First-principles data

compound  symmetry  measured  method  result
Sc2CoIn  #123  -  PET-OMat-S (machine-learned potential)  shear modulus (Hill average) 45.08 GPa; Young's modulus (Hill average) 115.0 GPa; elastic constant C11 143.8 GPa; elastic constant C12 53.85 GPa; elastic constant C13 61.82 GPa; elastic constant C33 126.9 GPa
TiSnTe  #129  -  PET-OMat-S (machine-learned potential)  shear modulus (Hill average) 41.46 GPa; Young's modulus (Hill average) 105.3 GPa; elastic constant C11 120.4 GPa; elastic constant C12 72.02 GPa; elastic constant C13 39.66 GPa; elastic constant C33 143.0 GPa
ordered Zn0.5Hg0.5S0.25Se0.25Te0.5  #35  -  Stillinger-Weber (force field)  shear modulus (Hill average) 21.30 GPa; Young's modulus (Hill average) 57.33 GPa; Poisson's ratio (Hill average) 0.346; longitudinal speed of sound in a polycrystal 3.632 km/s; transverse speed of sound in a polycrystal 1.762 km/s; elastic Debye temperature 196.1 K
LiNbF6  #225  -  SevenNet-l3i5+D3(BJ) (machine-learned potential)  shear modulus (Hill average) 21.48 GPa; Young's modulus (Hill average) 52.83 GPa; elastic constant C11 76.45 GPa; elastic constant C12 10.65 GPa; elastic constant C44 16.04 GPa; Poisson's ratio (Hill average) 0.230
HfSiC2  P63mc  -  PET-MAD-S 1.6 (machine-learned potential)  shear modulus (Hill average) 76.79 GPa; Young's modulus (Hill average) 198.8 GPa; elastic constant C11 280.1 GPa; elastic constant C12 93.45 GPa; elastic constant C13 103.9 GPa; elastic constant C33 285.5 GPa
Rb4I3BrF4  Amm2  -  PET-MAD-S 1.6 (machine-learned potential)  shear modulus (Hill average) 7.49 GPa; Young's modulus (Hill average) 20.08 GPa; highest zone-centre vibration of the computed cell 283.8 cm⁻¹; energy of mixing from RbBrF and RbIF in the I4/mmm structure -6.649 meV/atom; Poisson's ratio (Hill average) 0.340; longitudinal speed of sound in a polycrystal 2.735 km/s
MgBe2Se3  Cc  -  PET-OMAD-S (machine-learned potential)  shear modulus (Hill average) 32.44 GPa; Young's modulus (Hill average) 83.20 GPa; Poisson's ratio (Hill average) 0.282; longitudinal speed of sound in a polycrystal 5.206 km/s; transverse speed of sound in a polycrystal 2.868 km/s; elastic Debye temperature 353.0 K
ordered Mg0.5Hg0.5PbTe2  #10  -  PET-OMat-S (machine-learned potential)  shear modulus (Hill average) 13.51 GPa; Young's modulus (Hill average) 36.41 GPa; Poisson's ratio (Hill average) 0.348; longitudinal speed of sound in a polycrystal 2.772 km/s; transverse speed of sound in a polycrystal 1.339 km/s; elastic Debye temperature 141.6 K
In7P2AsSb4  #160  -  GGA-PBEsol  shear modulus (Hill average) 21.96 GPa; Young's modulus (Hill average) 57.28 GPa; elastic constant C11 80.71 GPa; elastic constant C12 35.57 GPa; elastic constant C13 28.55 GPa; elastic constant C33 92.27 GPa
CsKRb2Li4Te4  I4mm  -  optPBE-vdW  shear modulus (Hill average) 10.32 GPa; Young's modulus (Hill average) 26.20 GPa; highest zone-centre vibration of the computed cell 314.3 cm⁻¹; energy of mixing from CsRbLi2Te2 and KRbLi2Te2 in the P4mm structure 2.277 meV/atom; Poisson's ratio (Hill average) 0.270; longitudinal speed of sound in a polycrystal 2.975 km/s
khatyrkite (Al2Cu)  -  shear modulus = 41.4 GPa (4.2 K, ultrasonic pulse-echo), Young's modulus = 105 GPa (body-centred tetragonal)  PET-OMAD-S (machine-learned potential)  shear modulus (Hill average) 35.33 GPa; Young's modulus (Hill average) 94.94 GPa; elastic constant C11 150.9 GPa; elastic constant C12 76.38 GPa; elastic constant C13 75.63 GPa; elastic constant C33 154.9 GPa
MgTiIrAl  #216  -  PET-OMAD-S (machine-learned potential)  shear modulus (Hill average) 59.11 GPa; Young's modulus (Hill average) 156.5 GPa; elastic constant C11 183.5 GPa; elastic constant C12 130.7 GPa; elastic constant C44 100.5 GPa; Poisson's ratio (Hill average) 0.324
ScIrSi3  #107  -  PET-OMat-S (machine-learned potential)  shear modulus (Hill average) 32.67 GPa; Young's modulus (Hill average) 90.33 GPa; elastic constant C11 143.2 GPa; elastic constant C12 118.3 GPa; elastic constant C13 102.7 GPa; elastic constant C33 241.3 GPa
ordered Sn0.5Ge0.5As  #8  -  rVV10  shear modulus (Hill average) 21.73 GPa; Young's modulus (Hill average) 54.08 GPa; highest zone-centre vibration of the computed cell 248.0 cm⁻¹; energy of mixing from GeAs and SnAs in the C2/m structure 12.79 meV/atom; Poisson's ratio (Hill average) 0.244
Mg2PtCu  P4/mmm  -  HSE06 hybrid DFT  shear modulus (Hill average) 33.36 GPa; Young's modulus (Hill average) 89.86 GPa; Poisson's ratio (Hill average) 0.347; longitudinal speed of sound in a polycrystal 4.168 km/s; transverse speed of sound in a polycrystal 2.019 km/s; elastic Debye temperature 270.4 K
Cd6Te5Se  #157  -  Stillinger-Weber (force field)  shear modulus (Hill average) 21.39 GPa; Young's modulus (Hill average) 55.26 GPa; elastic constant C11 74.19 GPa; elastic constant C12 31.10 GPa; elastic constant C13 27.49 GPa; elastic constant C33 77.87 GPa
HfZr2NbN4  #156  -  PET-OMat-S (machine-learned potential)  shear modulus (Hill average) 140.1 GPa; Young's modulus (Hill average) 354.6 GPa; elastic constant C11 464.8 GPa; elastic constant C12 146.3 GPa; elastic constant C13 141.2 GPa; elastic constant C33 483.5 GPa
LiSc2In  #63  -  PET-OMAD-S (machine-learned potential)  shear modulus (Hill average) 30.31 GPa; Young's modulus (Hill average) 76.49 GPa; Poisson's ratio (Hill average) 0.262; longitudinal speed of sound in a polycrystal 4.728 km/s; transverse speed of sound in a polycrystal 2.686 km/s; elastic Debye temperature 322.7 K
NaLaRuH6  #216  -  PET-OMAD-S (machine-learned potential)  shear modulus (Hill average) 26.01 GPa; Young's modulus (Hill average) 67.49 GPa; elastic constant C11 93.68 GPa; elastic constant C12 36.42 GPa; elastic constant C44 24.40 GPa; Poisson's ratio (Hill average) 0.297
Hf5Cu  #123  -  MACE-MPA-0 (machine-learned potential)  shear modulus (Hill average) 44.92 GPa; Young's modulus (Hill average) 119.0 GPa; elastic constant C11 178.8 GPa; elastic constant C12 63.89 GPa; elastic constant C13 95.79 GPa; elastic constant C33 145.9 GPa
ordered HgS0.6Te0.4  #44  -  Stillinger-Weber (force field)  shear modulus (Hill average) 18.07 GPa; Young's modulus (Hill average) 48.83 GPa; Poisson's ratio (Hill average) 0.352; longitudinal speed of sound in a polycrystal 3.145 km/s; transverse speed of sound in a polycrystal 1.505 km/s; elastic Debye temperature 165.5 K
BAl4As4Sb  #119  -  GGA-PBEsol  shear modulus (Hill average) 40.48 GPa; Young's modulus (Hill average) 102.8 GPa; elastic constant C11 133.2 GPa; elastic constant C12 30.05 GPa; elastic constant C13 54.57 GPa
Hg3Sb2Cl2  #2  -  rVV10  shear modulus (Hill average) 7.05 GPa; Young's modulus (Hill average) 18.50 GPa; highest zone-centre vibration of the computed cell 245.0 cm⁻¹; Poisson's ratio (Hill average) 0.311
TlNbO4  Pnc2  -  SevenNet-l3i5 (machine-learned potential)  shear modulus (Hill average) 35.12 GPa; Young's modulus (Hill average) 95.61 GPa; Poisson's ratio (Hill average) 0.361; longitudinal speed of sound in a polycrystal 4.648 km/s; transverse speed of sound in a polycrystal 2.167 km/s; elastic Debye temperature 306.1 K